{"compound": "HfZrO₄ (HZO)", "space_group": "Pmmn", "system": "(100) slab, 5.4-Å-thick slab", "method": "DFT (r2SCAN)", "ionization energy [eV]": 4.88}
{"compound": "In₂AlAs₃", "space_group": "Imm2", "system": "(010) slab, 6.3-Å-thick slab", "method": "HSE06@PBE", "ionization energy [eV]": 5.33}
{"compound": "InTe (indium monotelluride)", "space_group": "P6₃/mmc", "system": "ultrathin sheet, 3-layer-thick film", "method": "HSE06@PBE", "ionization energy [eV]": 5.12}
{"compound": "Pb₅SSe₂Te₂", "space_group": "R3m", "system": "(112̄0) slab, 6.6-Å-thick slab", "method": "DFT-PBEsol", "ionization energy [eV]": 4.58}
{"compound": "M'-YTaO4", "space_group": "P2/c", "system": "(010) surface, 5.5 Å film", "method": "DFT-PBEsol", "ionization energy [eV]": 7.68}
{"compound": "InP (indium phosphide)", "system": "(110) slab, 8.4-Å-thick slab", "method": "HSE06@PBE", "ionization energy [eV]": 5.62, "experiment": "ionisation energy = 5.85 eV ((110) face, photoemission)"}
{"compound": "Sr2MgH6", "system": "(10-10) film, about 9 Å thick (on the ordered crystal's own axes)", "method": "DFT-PBEsol", "ionization energy [eV]": 2.78}
{"compound": "SiO2", "system": "(001) film, about 7 Å thick", "method": "PBE+D3", "ionization energy [eV]": 8.08}
{"compound": "Mg₂CdZnO₄", "space_group": "P4mm", "system": "(110) slab, 11.1-Å-thick slab", "method": "DFT-PBEsol", "ionization energy [eV]": 4.78}
{"compound": "BiSbSe3", "system": "sheet", "method": "HSE06@PBE", "ionization energy [eV]": 5.93}
{"compound": "ScAlN₂", "space_group": "R3̄m", "system": "(112̄0) slab, 6.0-Å-thick slab", "method": "DFT-PBEsol", "ionization energy [eV]": 4.04}
{"compound": "Si₅C", "space_group": "I4̄m2", "system": "(100) slab, 3.6-Å-thick slab passivated with hydrogen", "method": "DFT-PBE", "ionization energy [eV]": 4.27}